[PBEsol] Co3Au3Al2 (#69): net magnetic moment = 0.3 μB per atom
[rev-vdW-DF2] BAs (P63/mmc), +3% uniaxial strain along [11-20]: volume = 19 Å³ per atom [observed: unstrained BAs (F-43m): volume = 13.63 Å³/atom (diffraction)]
[PBE+D3(BJ)] In5GaSe5S (#156) (remark: doubtful: the gap is so narrow that the bands may be inverted): hole mass (harmonic mean over directions) = 0.097 m_e
[PBEsol] HfTiO4 (Pmmm), -2.4% uniaxial strain along [100]: hole mass (harmonic mean over directions) = 2.671 m_e, energy relative to the unstrained cell = 8.282 meV/atom, uniaxial stress, positive in tension = -9.611 GPa